First-principles data

1. tetragonal IrLaMgGe2 in #119, uniaxial strain ε = +2.4% along [001]: HSE06 volume 19.7 Å³ per atom
2. orthorhombic PdPtLa2 in #26: PBEsol volume 24.3 Å³ per atom
3. tetragonal AlMn3Cr2 in #123, P = 7.5 GPa: PBEsol volume 10.8 Å³ per atom
4. tetragonal Ni2MgB2 in #139: HSE06 volume 9.8 Å³ per atom
5. scheelite-type WPbO4, uniaxial strain ε = -0.5% along [001]: PBEsol volume 14.8 Å³ per atom; vs experimental value: unstrained WPbO4 (I41/a): volume = 14.87 Å³/atom (1 K, diffraction)
6. orthorhombic GeSn6C in #38: PBEsol volume 27.9 Å³ per atom
7. GeSb4Se7 in P-3m1: rev-vdW-DF2 volume 26.3 Å³ per atom
8. hexagonal WNb2TaTe8 in #187: rev-vdW-DF2 volume 26.4 Å³ per atom
9. orthorhombic SnSr3F2 in #63, P = 1 GPa: PET-OMat-S (machine-learned potential) volume 27.4 Å³ per atom
10. orthorhombic PdAg2Sr in #63: HSE06 volume 22.7 Å³ per atom
11. ReNiZn4Cd2 in P4/mmm: MACE-MPA-0 (machine-learned potential) volume 15.2 Å³ per atom
12. tetragonal Al2Pt5U in #139: MACE-MPA-0 (machine-learned potential) volume 16.2 Å³ per atom